[r2SCAN meta-GGA] GaBP2 (I-42d): bulk modulus B = 121 GPa
[r2SCAN meta-GGA] CoAlSi (Pnma): calculated energy band gap = 0.00 eV
[r²SCAN+D4] W6Mo (R-3m), (10-14) facet: electron work function = 4.33 eV
[r²SCAN+rVV10] MgGa2SiAs4 (Pmn21): G = 38 GPa, modulus of elasticity in tension = 96 GPa
[Boltzmann equation in PET-OMat, on a structure that the potential relaxed and DFT didn't] NiMnO3 (R-3), temperature: 300: κC/(κP + κC) at room temperature (phonon BTE, ML potential) = 1.00 %, τ_4ph⁻¹/τ_tot⁻¹ for heat-carrying phonons at room temperature (machine-learned potential, Boltzmann equation) = 4.0 %, Λ50 at room temperature (phonon BTE, MLIP) = 70.2 nm, 300 K lattice thermal conductivity (LTC) along a from the Peierls–Boltzmann equation using a machine-learned potential = 19.98 W/mK, lattice thermal conductivity κb at room temperature from BTE calculations with an ML potential = 19.98 W/mK, MLIP-based BTE lattice thermal conductivity along c at room temperature = 17.95 W/mK
[r²SCAN+U] CsW6Sb2O24(NO2) (R3): bulk modulus B = 115 GPa
[r²SCAN+rVV10] YCrB4 (Pbam): volume = 9.8 Å³ per atom [observed: volume 9.87 Å³/atom (diffraction)]
[r²SCAN+U] TiSnO4 (Pmma): bulk modulus B = 182 GPa
[strained cells' levels (r²SCAN, without spin-orbit coupling)] BaAgP (P63/mmc), temperature: 600, bands: hse06, carriers: holes, doping: 19: DP constant for holes = 3.2 eV
[r²SCAN+rVV10] MgAl2SiN4 (Pnma): calculated energy band gap = 4.69 eV
[r2SCAN meta-GGA] Re2OsIr (Pmm2): bulk modulus B = 408 GPa
[r2SCAN meta-GGA] ZnGa4ON4 (P63mc): total magnetic moment per atom = 0.00 μ_B/atom
[rev-vdW-DF2] CaHf2O2N2 (R-3m): density = 8.70 g/cm^3, energy relative to competing phases = 131 meV atom⁻¹
[DFT (PBEsol)] Mo2Al3B2 (Cmmm): density = 5.80 g/cm^3, energy relative to competing phases = 98 meV atom⁻¹, DOS(EF) = 0.38 per eV per atom
[r²SCAN+rVV10] GaAl(H2S)BrCl5·H2O (P21): total magnetic moment per atom = 0.00 μ_B/atom
[r2SCAN meta-GGA] CoNi3Be4 (Im-3m): volume = 8.6 Å³ per atom
[r²SCAN+U] NiPt3O4 (Fmmm): total magnetic moment per atom = 0.00 μ_B/atom
[TASK] Ag2AsS3 (Cm): calculated offset of the lowest direct gap above the band gap from the TASK meta-GGA = 0.00 eV
[DFT (PBEsol)] BaTaN2 (P4/nmm): density = 8.60 g/cm^3, energy relative to competing phases = 121 meV atom⁻¹, DOS(EF) = 0.57 per eV per atom
[Boltzmann equation in r²SCAN] Ba4Ca2NdAgHf8O24 (Pm): fraction of the phonon thermal conductivity carried by interband tunneling at room temperature (r2SCAN BTE) = 43.99 %, ratio of κL in the most conductive direction to that in the least conductive at room temperature (Boltzmann transport, r²SCAN) = 1.19, smallest eigenvalue of the κL tensor at room temperature (r2SCAN-BTE) = 1.52 W/mK, r2SCAN average phonon linewidth-to-frequency ratio at room temperature = 4.3 %, r2SCAN direction-averaged lattice thermal conductivity κL at room temperature = 1.7 W/mK
[r²SCAN+rVV10] DySb3Se6 (P21/m) (remark: 4f levels left out): calculated minimum direct energy gap = 0.75 eV
[r²SCAN+rVV10] orthorhombic InS (Pnnm): density = 5.13 g/cm^3, energy relative to competing phases = -35 meV atom⁻¹, E_coh = 3.55 eV atom⁻¹ [observed: density 5.2 g/cm³ (orthorhombic, 298 K)]
[PET-MAD, in a cluster expansion on structures that the potential relaxed and DFT didn't] Sc4ZrP5 (P63/mmc), pair: Sc Zr (remark: or higher): complete disordering temperature (MLIP-based cluster expansion) = 4000 K
[r²SCAN+rVV10] TaSb3O8 (P-1), (100) facet: ionization potential (IP) = 5.23 eV